{"compound": "LaCrCoSi2", "space_group": "P4/nmm", "method": "r2SCAN", "E_form [eV per atom]": -0.6}
{"compound": "SrNiC", "space_group": "C2/m", "method": "r2SCAN", "E_form [eV per atom]": -0.1}
{"compound": "TcMn2C", "space_group": "Cmcm", "method": "r2SCAN", "E_form [eV per atom]": 0.0}
{"compound": "Ga3ZrO6", "space_group": "C2/m", "method": "r2SCAN", "E_form [eV per atom]": -2.4}
{"compound": "In2S3", "space_group": "R3m", "system": "no spin", "observed": "In2S3 (I41/amd): formation enthalpy -85 kcal/mol (298 K)", "method": "r2SCAN+rVV10", "E_form [eV per atom]": -0.7}
{"compound": "MnTe", "space_group": "P-3m1", "observed": "MnTe (P63/mmc): formation enthalpy -108.7 kJ/mol (powder, 298 K, EMF with liquid electrolyte)", "method": "r2SCAN+rVV10", "E_form [eV per atom]": -0.5}
{"compound": "Ga3P4", "space_group": "P21", "system": "no spin", "method": "r2SCAN+rVV10", "E_form [eV per atom]": -0.4}
{"compound": "Mn2F5", "space_group": "C2/c", "method": "r2SCAN+U+rVV10", "E_form [eV per atom]": -2.8}
{"compound": "WSeF2", "space_group": "P4212", "system": "no spin", "method": "r2SCAN+U+rVV10", "E_form [eV per atom]": -1.1}
{"compound": "Sr3IrO5", "space_group": "P4/mbm", "method": "r2SCAN", "E_form [eV per atom]": -2.4}
{"compound": "K3Na(SeS)(CO3)", "space_group": "P3m1", "method": "r2SCAN", "E_form [eV per atom]": -1.5}
{"compound": "Mn2CrSbS6", "space_group": "C2/c", "method": "r2SCAN+U+rVV10", "E_form [eV per atom]": -0.7}
{"compound": "Gd2Nb2O7", "space_group": "Fd-3m", "method": "r2SCANh", "E_form [eV per atom]": -3.3}
{"compound": "SrBeSi5", "space_group": "Cmc21", "method": "r2SCAN", "E_form [eV per atom]": -0.1}
{"compound": "Rb4Pb3Sn", "space_group": "I-4", "method": "r2SCAN+rVV10", "E_form [eV per atom]": -0.4}
{"compound": "Mg2Al2O5", "space_group": "P-1", "method": "r2SCAN", "E_form [eV per atom]": -3.2}
{"compound": "Cu2CrV3S8", "space_group": "R-3m", "method": "r2SCAN+rVV10", "E_form [eV per atom]": -1.0}
{"compound": "Y8MnFe4Sc2GaO24", "space_group": "P21/c", "method": "r2SCAN", "E_form [eV per atom]": -3.1}
{"compound": "NiCoO2", "space_group": "R-3m", "method": "r2SCAN+U", "E_form [eV per atom]": -1.2}
{"compound": "Cu5GaO3S", "space_group": "I4/mmm", "method": "r2SCAN+rVV10", "E_form [eV per atom]": -0.6}
{"compound": "ScTi3N5", "space_group": "Cmc21", "method": "r2SCAN", "E_form [eV per atom]": -1.8}
{"compound": "Al2Se3", "space_group": "R-3c", "observed": "Al2Se3 (phase not stated): formation enthalpy -135 kcal/mol (298 K)", "method": "r2SCAN", "E_form [eV per atom]": -0.9}
{"compound": "Cs2MnCl7", "space_group": "I4/mmm", "method": "HSE06", "E_form [eV per atom]": -1.4}
{"compound": "Cs3CI2", "space_group": "R-3c", "method": "r2SCAN", "E_form [eV per atom]": -1.1}
{"compound": "Hf2V5Ni3", "space_group": "R-3m", "method": "r2SCAN", "E_form [eV per atom]": -0.2}
{"compound": "KSr2OsTc2O9", "space_group": "I4/mmm", "method": "HSE06", "E_form [eV per atom]": -1.9}
{"compound": "InRhTiO5", "space_group": "P-1", "method": "r2SCAN", "E_form [eV per atom]": -2.1}
{"compound": "SrZnGa2S5", "space_group": "R-3c", "method": "r2SCAN", "E_form [eV per atom]": -1.0}
{"compound": "Zr2SBr2", "space_group": "R-3m", "method": "r2SCAN+D4", "E_form [eV per atom]": -1.6}
{"compound": "La2Cr2B3", "space_group": "P6/mmm", "method": "r2SCAN", "E_form [eV per atom]": -0.2}
{"compound": "Y3Rh2Ge", "space_group": "Pnma", "method": "r2SCAN", "E_form [eV per atom]": -0.8}
{"compound": "Cu5Te2F", "space_group": "P1", "method": "r2SCAN+rVV10", "E_form [eV per atom]": -0.4}